r2SCAN gives AgSH (space group P213) a ΔHf of -0.11 eV/atom.

PBE gives Na2Ir3CuB4 (space group C2) a ΔHf of -0.20 eV/atom.

HSE06 gives RbPdCrF6 (space group F-43m) a ΔHf of -2.47 eV/atom.

r2SCAN predicts that Ni2GaAl (space group Fm-3m) has a ΔHf of -0.52 eV/atom.

r2SCAN gives C2CuN2Tl (space group #71) a ΔHf of 0.31 eV/atom.

r2SCAN predicts that EuH4N2 (space group #141) has a ΔHf of -0.62 eV/atom.

r2SCAN+rVV10 gives Cl4Cs2F2Te (space group #139) a ΔHf of -1.93 eV/atom.

r2SCAN+rVV10 predicts that Fe2Li2NiO5 (space group #139) has a ΔHf of -1.68 eV/atom.

r2SCAN gives CrK2O3 (space group #63) a ΔHf of -2.02 eV/atom.

r2SCAN predicts that CoZn2Zr3 (space group #123) (spin polarisation off) has a ΔHf of -0.24 eV/atom.

r2SCAN+rVV10 gives I6VY (space group #146) a ΔHf of -1.14 eV/atom.

PBE gives Ca4Li2Te5 (space group #44) a ΔHf of -1.43 eV/atom.

r2SCAN+rVV10 predicts that CI2Lu2 (space group #115) has a ΔHf of -0.81 eV/atom.

r2SCAN predicts that C3Ti2W (space group #71) has a ΔHf of -0.71 eV/atom.

r2SCAN+rVV10 predicts that Br6GeK2 (space group #225) has a ΔHf of -1.21 eV/atom.

r2SCAN gives Ga2InLa2 (space group #71) a ΔHf of -0.66 eV/atom.

PBE predicts that La2O2Se (space group P21/m) has a ΔHf of -3.09 eV/atom.

r2SCAN+U predicts that Co2F9K2 (space group #156) has a ΔHf of -2.29 eV/atom.

r2SCAN gives As2Rh2Sr (space group #139) a ΔHf of -0.89 eV/atom.

r2SCAN gives CeRhZn (space group Pnma) a ΔHf of -0.69 eV/atom.

r2SCAN predicts that Hf6NiGa2 (space group P-62m) has a ΔHf of -0.42 eV/atom.

r2SCAN gives BeCO3 (space group Ama2) a ΔHf of -2.06 eV/atom. Experiment gives BeCO3 (phase not stated) a formation enthalpy of -245 kcal/mol, or -2.12 eV/atom (298.15 K).

PBE predicts that As2BaFeNi (space group #119) has a ΔHf of -0.64 eV/atom.

r2SCAN gives elpasolite Cs2LiYCl6 (space group Fm-3m) a ΔHf of -2.46 eV/atom.

r2SCAN gives Sr2MnFeO6 (space group Fm-3m) a ΔHf of -2.42 eV/atom.

r2SCAN+U gives Fe2Nd5O12 (space group #5) a ΔHf of -2.92 eV/atom.

r2SCAN predicts that ThNi2 (space group P6/mmm) (no spin) has a ΔHf of -0.37 eV/atom.

HSE06 gives CsF3Pd (space group #194) a ΔHf of -2.02 eV/atom.

HSE06 predicts that Bi2WO6 (space group P2/c) has a ΔHf of -1.61 eV/atom. Measurements on Bi2WO6 (Pca21) find a formation enthalpy of -1441 kJ/mol (oxide-melt solution calorimetry).

r2SCAN gives BiNaTl2 (space group #225) a ΔHf of -0.19 eV/atom.

r2SCAN gives Pt2Y (space group #227) a ΔHf of -1.17 eV/atom.

r2SCAN gives Ga2IrZn (space group #136) a ΔHf of -0.43 eV/atom.